crystal  symmetry  system  experiment  theory  remark  result
tetragonal BaMnPF  P4/nmm  (101) surface  -  DFT (r2SCAN)  -  VBM depth below vacuum 3.9 eV
rhombohedral In6TeO12  R-3  -  -  DFT (r2SCAN)  -  mass density 7.16 g/cc; decomposition energy (negative if stable) 4 meV/atom; crystal binding energy relative to isolated atoms 4.39 eV atom⁻¹
monoclinic OsSbTe  P21/c  temperature: 300, bands: hse06, carriers: electrons, doping: 19  -  strained cells' levels (r²SCAN, without spin-orbit coupling)  -  deformation potential constant E1 for electrons 3.1 eV
V3MoO6  R3  -  -  r²SCAN+U+rVV10, with HSE06's ε∞  -  max. Gamma-point phonon frequency (incl. LO/TO splitting) 704 1/cm; largest principal refractive index 2.66
TaMoSe4  P-6m2  -  -  rev-vdW-DF2  -  total magnetic moment per atom 0.0 μ_B/atom
double perovskite Ba2ScNbO6  Fm-3m  -  -  DFT (r2SCAN)  -  shear modulus 101 GPa; Young's modulus (Y) 250 GPa
tetragonal LiTiPt2  I4/mmm  -  -  DFT (r2SCAN)  -  computed band gap 0.0 eV
PbAl2Br8  C2/m  (010) surface  -  r²SCAN+rVV10  -  specific surface energy 0.1 J/m^2
monoclinic MgHg2Te3  Cc  (33-1) surface  -  r²SCAN+rVV10  -  specific surface energy 0.3 J/m^2
Y3Cu3Sb4  I-43d  -  -  r²SCAN0  -  computed band gap 1.3 eV
cubic Ba4SiP4  P-43n  -  -  r²SCAN+rVV10  -  incompressibility 45 GPa
MgMnSiO4  Imma  (110) surface  -  DFT (r2SCAN)  -  specific surface energy 0.4 J/m^2
tetragonal HgAu2SnS4  I-42m  -  -  r²SCAN+rVV10  -  mass density 7.29 g/cc; decomposition energy (negative if stable) 172 meV/atom; crystal binding energy relative to isolated atoms 3.13 eV atom⁻¹; total density of states (TDOS) at EF 0.02 per eV per atom
monoclinic KLa2NbO6  P21/c  -  -  hybrid DFT (HSE06)  without LO-TO splitting  highest-frequency Γ mode without LO–TO splitting 737 1/cm
Y4AuTe3  R-3m  temperature: 300, mass of: Au, mass: 127.6  -  Boltzmann equation in r²SCAN+rVV10, with Au's mass set to 127.6  -  average phonon linewidth-to-frequency ratio at 300 K from the r2SCAN Boltzmann transport equation with the mass of one element modified 1.48 %; share of κ_lat due to interband phonon tunnelling at 300 K (r2SCAN, Boltzmann equation, mass substitution on one element) 6.90 %; relative weight of four-phonon processes in the scattering of heat-conducting phonons at 300 K after changing the mass of one atomic species (r2SCAN Boltzmann transport) 11.2 %; phonon mean free path at 50% cumulative lattice thermal conductivity at 300 K (BTE, r2SCAN, one element's mass changed) 17.2 nm
FeSi-type RuSi  P213  -  band gap 0.31 eV (activated resistivity), band gap 0.26 eV (electrical transport)  QSGW with the vertex  -  vertex-corrected QSGW band gap 0.36 eV; Eg^dir (QSGW + vertex) 0.47 eV
orthorhombic Li5YS4  Immm  -  -  r²SCAN+rVV10  -  a-axis lattice thermal conductivity at 300 K (r2SCAN, phonon BTE) 7.16 W/m·K; phonon thermal conductivity along b at 300 K from r²SCAN Boltzmann transport calculations 3.96 W/m·K; κL along c at 300 K (r2SCAN-BTE) 3.74 W/m·K; phonon MFP at 50% of cumulative κL at 300 K from the Boltzmann transport equation with r2SCAN 25.3 nm; isotropic average of the lattice thermal conductivity tensor at 300 K without isotopic disorder (phonon Boltzmann equation, r2SCAN meta-GGA) 5.01 W/m·K; four-phonon scattering fraction for heat-carrying modes at 300 K from the Boltzmann transport equation with r2SCAN 8.1 %
cubic Ca4Ir6O19  I23  -  -  DFT (r2SCAN)  -  spectral width of the hyperbolic region 0.00 eV; chroma C* 28; L* 39; red–green coordinate a* 20; CIE b* -20; flat-surface absorptance averaged over the solar spectrum 65 %
monoclinic PaHfCo2  P21/m  -  -  DFT (r2SCAN)  -  shear modulus 39 GPa; Young's modulus (Y) 108 GPa
cubic Zr3Ti3N  Fd-3m  -  -  DFT (r2SCAN)  -  incompressibility 125 GPa
CsCl-type LaZn  -  -  volume 26.37 Å³/atom (diffraction)  DFT (r2SCAN)  -  mean atomic volume 26 Å³/atom
CaGa  Cmcm  (010) surface  -  r²SCAN+rVV10  -  WF 2.8 eV
Hf3Al3C  Fd-3m  -  -  DFT (r2SCAN)  -  shear modulus 90 GPa; Young's modulus (Y) 224 GPa
orthorhombic InAlN2  Pmc21  (120) surface  -  DFT (r2SCAN)  -  specific surface energy 1.8 J/m^2